Computed values

When ZrBaTe6 [#38] is calculated with DFT-r2SCAN, the theoretical band gap is 0.00 eV.
We ran PBE+U on Eu2CdSi3 [Fddd] and found that its formation energy per atom is -0.41 eV/atom.
When FeSn2 (iron distannide) [#69] is calculated with DFT-PBEsol, the longest Fe bond length in the first coordination shell is 2.747 Å.
When NaCl (common salt) is calculated with r2SCAN+D3(BJ)-ATM (remark: without LO-TO splitting), the ω_max(Γ) is 183 1/cm. When NaCl (Fm-3m) is measured, the highest zone-centre phonon is 164 cm⁻¹ (film, far-infrared transmission).
We ran DFT-HSE06 on a sheet of GeSSe (-0.8% biaxial strain in its plane) (remark: doubtful: the step to a band edge, which was taken from another method's bands, may not hold here) and found that its ionisation energy is 5.82 eV.
We ran DFT-PBE on lonsdaleite (C) [P63/mmc] (+0.8% biaxial strain in the (0001) plane) and found that its ε_⊥ (normal to the (0001) plane) is -0.017 %.
We ran DFT-PBE on ZrCoH3 (zirconium cobalt trihydride) [#63] (-1.5% biaxial strain in the (001) plane) and found that its longest Zr bond length in the first coordination shell is 2.267 Å and its ε_⊥ (normal to the (001) plane) is 1.486 %.
When NiFe5 [#166] (-1.6% biaxial strain in the (11-20) plane) is calculated with DFT-PBE, the cell volume per atom is 13.7 Å³ per atom.
We ran SevenNet-0+D3(BJ) (machine-learned potential) on MgGeTi2O6 [R3] (+1.5% biaxial strain in the (11-20) plane) and found that its cell volume per atom is 11.3 Å³ per atom.
When MgCd2ZnSe4 [Cm] is calculated with DFT-PBEsol, the CBM effective mass is 0.10 m_0.
When Al2LuLaO6 [#155] is calculated with r2SCAN+D3(BJ)-ATM, the formation energy per atom is -3.60 eV/atom.
When W3SnS6Se2 [Pm] (+3% biaxial strain in the (001) plane, other dimensions held) is calculated with GFN1-xTB (tight binding), the DOS near E_F (about ±0.4 eV) is 0.176 states/eV per atom.